crystal & symmetry & method & volume [Å³ per atom] & lab value \\
\hline
C10S2Cl6 & Pc & r2SCAN+rVV10 & 16.8 & - \\
Hg$_3$Ga$_4$I$_4$ & C2/m, no. 12 & r2SCAN+rVV10 & 32.9 & - \\
Cs$_6$AuH$_4$ & Cmcm, no. 63 & r2SCAN+rVV10 & 35.2 & - \\
TbRuAsO & P4/nmm, no. 129 & r²SCAN & 16.4 & volume 16.35 Å³/atom (295 K, diffraction) \\